Simulation summary

* potassium hexachlorotellurate(IV) (K₂TeCl₆) [Fm3̄m, no. 225]: PET-OMat-S (machine-learned potential) formation enthalpy -1.44 eV atom⁻¹
* Pb₂Si₂CGe₃ [Pmm2, no. 25]: MACE-MPA-0 (machine-learned potential) B_0 44 GPa
* Na₂Ag₂TeSe [P4/nmm, no. 129], m/n superlattice, m = 2, n = 2: SevenNet-0 (machine-learned potential) formation enthalpy -0.60 eV atom⁻¹
* CuPt-ordered GaSb₀.₅As₀.₅ [R3m, no. 160]: PBE mean density of states in a window of roughly ±0.4 eV centred on E_F 0.060 states/eV per atom
* NiClBr, 2D slab: PBE+D3(BJ) largest on-site spin moment 1.443 Bohr magnetons
* bcc wolfram: PBE atomic volume 16.1 Å³/atom [measured: volume = 15.85 Å³/atom (diffraction)]
* lead mercury telluride PbHgTe₂, 2D slab, bilayer, 0° twist, Te atop Hg: HSE06 (remark: doubtful: the k-mesh, or the interpolation on it, may be too coarse) ionization potential 5.22 eV
* iron cobalt boride FeCoB₂ [Amm2, no. 38]: PBEsol atomic volume 7.6 Å³/atom